Computed values

| formula | symmetry | case | functional | calculated band gap [eV] | lab value |
|---|---|---|---|---|---|
| tungsten molybdenum sulfide WMoS4 | P-6m2 | biaxially strained by +1% in the (0001) plane | GW (G0W0@PBE) | 1.25 | unstrained WMoS4 (alloy, P63/mmc): band gap 1.4 eV (photoluminescence at ambient conditions) |
| Cs2NaInCl6 | Fm-3m | +1.6% biaxial strain in the (001) plane, other dimensions held | PBE | 3.14 | unstrained Cs2NaInCl6 (Fm-3m): optical gap 4.9 eV (powder, UV-vis absorption) |
| hafnium zirconium selenide Hf3ZrSe8 | - | 2D slab | PBEsol | 0.54 | - |
| HfTiO4 (hafnium titanate) | I-4m2 | biaxially strained by -2% in the (100) plane | PBEsol | 2.14 | HfTiO4 (orthorhombic, Pbcn): optical gap 3.42 eV (film, annealed, indirect allowed transition, XPS Hf:Ti 0.38:0.62, optical absorption) |
| PtZrP2Cl2 | Pm | - | HSE06@PBE | 0.39 | - |
| MgZnO2 | P3m1 | +1% biaxial strain in the (0001) plane | PBEsol | 1.58 | Mg0.5Zn0.5O (alloy): band gap 4.5 eV (film) |
| α-PbO2-type silicon(IV) oxide | - | - | r2SCAN | 6.72 | SiO2 (quartz, P3121): band gap 9.0 eV (approximate) |
| YGe2SbTe5 | P3m1 | +1.6% uniaxial strain along [0001] | LDA | 0.48 | - |